Simulation summary

r²SCAN run on tetragonal TcMo7(103) surface (P4/mmm) finished: specific surface energy = 3.2 J/m2
DD-r²SCANH with spin-orbit coupling run on monoclinic Zn2Li3SbO6 (C2/m) finished: bandgap difference (lowest direct − fundamental, DD-r2SCANH) = 0.17 eV
r²SCAN+rVV10 run on Dy3Pd2In3 (P-62m) finished: mean atomic volume = 23 Å³ per atom
r²SCAN run on monoclinic Zr5MgN6 (C2/m) finished: ρ = 6.62 g cm⁻³, ΔE vs. competing phases = 17 meV per atom, cohesive energy = 6.75 eV/atom, electronic DOS g(EF) = 0.26 per eV per atom
G0W0 with the Wannier-Mott model (from r²SCAN) run on trigonal Mg2SrAs2 (P-3m1) finished: lowest direct excitonic transition energy from G₀W₀ and the Bethe–Salpeter equation = 2.69 eV
G0W0@r²SCAN run on GeSi3 (P-4m2) finished: G0W0 Fermi surface complexity factor for holes = 1.7, G₀W₀ quasiparticle hole mass in the direction of smallest mass = 0.36 m_0, mh* (G0W0, heaviest direction) = 0.40 m_0, assured p-type complexity factor calculated with G0W0 = 1.7, assured m*_DOS,h (G₀W₀) = 0.54 m_0
r²SCAN run on orthorhombic Zr2PbCaO6 (Pmc21) finished: ρ = 6.42 g cm⁻³, ΔE vs. competing phases = 28 meV per atom, cohesive energy = 6.48 eV/atom
r²SCAN+rVV10 run on tetragonal In2CdGeAs4 (I-4) finished: bulk modulus K = 62 GPa
r²SCAN run on AgCd2InSe4 (I-42m) finished: ρ = 5.57 g cm⁻³, ΔE vs. competing phases = 1 meV per atom, cohesive energy = 2.84 eV/atom
r²SCAN+rVV10, for one domain at 0 K run on tetragonal GaMgAgSe3 (I-42d) finished: magnitude of the longitudinal piezoelectric coefficient d33 along c = 0.0 pC/N
r²SCAN run on tetragonal Ir2Hf (I41/amd) finished: G-modulus = 126 GPa, modulus of elasticity in tension = 326 GPa
r²SCAN with independent particles and r²SCAN's gap run on tetragonal AlCuGeS4 (I-4), gap: own, wavelength: 193, thickness: 500 finished: difference in optical absorption threshold between polarizations = 0.02 eV, α at λ = 193 nm = 92.06 per μm, maximum theoretical power conversion efficiency (PCE) of a solar absorber layer 500 nm thick = 14.2 %, high-frequency dielectric constant ε∞ in the independent-particle approximation = 6.60
G0W0@r²SCAN (with r²SCAN's spin-orbit coupling added) run on tetragonal SnBe2GeP4 (I-4) finished: minimum vertical band gap from one-shot GW with spin-orbit coupling = 1.97 eV, theoretical energy of the minimum direct gap above Eg in G₀W₀ with SO coupling = 0.19 eV
r²SCANh run on orthorhombic CuRbO2 (Cmcm) finished: εs = 6
Boltzmann equation in r²SCAN run on monoclinic Ga4In2O9 (C2/m), temperature: 300 finished: r2SCAN BTE lattice thermal conductivity at room temperature, averaged over x, y and z = 11.70 W m-1 K-1, worst-direction phonon thermal conductivity kph at room temperature (Boltzmann transport, r2SCAN) = 8.96 W m-1 K-1, ratio of maximum to minimum directional lattice thermal conductivity at room temperature from the Boltzmann transport equation with the r2SCAN functional = 1.66, mean phonon Γ/ω at room temperature (r2SCAN BTE) = 1.28 %, ratio of coherence conductivity κc to total lattice thermal conductivity κL at room temperature (BTE with the r2SCAN functional) = 4.57 %
the Boltzmann equation for a metal (r²SCAN, scaled by Ziman's formula, with PBEsol's spin-orbit correction) run on orthorhombic Nb2HfC2 (Immm) finished: phonon contribution to the electrical resistivity at 77 K (Ziman formula) = 1.95 μΩ·cm
r²SCAN run on MoCr3 (Cmcm), (221) surface finished: work function = 4.6 eV
r²SCAN run on AlMnCu2 Heusler alloy finished: ρ = 6.74 g cm⁻³, ΔE vs. competing phases = -5 meV per atom, cohesive energy = 3.88 eV/atom, electronic DOS g(EF) = 0.30 per eV per atom; vs measured: density 6.55 g/cm³ (bcc, 298 K)
r²SCAN run on monoclinic Co3MnB4 (Pm) finished: formation energy from the elements = -0.3 eV/atom
linear response in r²SCAN run on tetragonal PbMgLu (I4/mmm) finished: electron-phonon interaction constant λ = 0.189
r²SCAN run on cubic PdSr (Pm-3m) finished: G-modulus = 21 GPa, modulus of elasticity in tension = 54 GPa
r²SCAN run on magnesium metasilicate perovskite finished: mean atomic volume = 8 Å³ per atom; vs measured: volume 8.14 Å³/atom (298 K, diffraction)
r²SCAN+U run on triclinic Ni9ZnO10 (P-1) finished: mean free path at which the normalized cumulative κph reaches 0.5 at room temperature in r²SCAN+U BTE calculations = 89.2 nm, proportion of heat-carrying phonon scattering due to four-phonon processes at room temperature in r2SCAN+U = 5.85 %
r²SCAN run on monoclinic SrVO6P(102) surface (P21/c) finished: ionization energy = 7.3 eV
r²SCAN run on CdAlSbTe (R3m) finished: mean atomic volume = 32 Å³ per atom
r²SCAN run on hexagonal RuScGe (P-62m) finished: intermediate principal plasma energy normalized to the largest = 0.14, fraction of incident solar radiation absorbed by a flat surface = 46 %, visible light transmission (VLT) at 10 nm film thickness = 26 %, LSPR quality factor −ε′/ε″ (λ = 633 nm) = 0.00, R(633 nm) = 54 %, ΔR between polarizations at 633 nm = 6 points
r²SCAN+U run on monoclinic CrFeY2O6 (P21/c) finished: ΔE vs. competing phases = 3 meV per atom
r²SCAN run on cubic IrCo3 (Pm-3m) finished: ρ = 12.71 g cm⁻³, ΔE vs. competing phases = 18 meV per atom, cohesive energy = 5.31 eV/atom, electronic DOS g(EF) = 0.80 per eV per atom
r²SCANh run on P2Te3O11 (P21/c) (remark: without LO-TO splitting) finished: highest optical phonon frequency at Γ = 1190 cm^-1
r²SCAN+U with the gap of HSE06, with independent particles run on Cu2Ta2O7 (C2/c) finished: optical constant k of the film at 365 nm = 0.00, n_film(365 nm) = 2.19
an optimally tuned hybrid (PBE-based) run on orthorhombic AlSr3As3 (Cmce) finished: short-range HFX fraction αSR (tuned) = 31.1 %, Wannier function spread (tuning orbital) = 3.60 Å²
r²SCAN run on trigonal Zn4MgS5 (P3m1) finished: formation energy from the elements = -1.1 eV/atom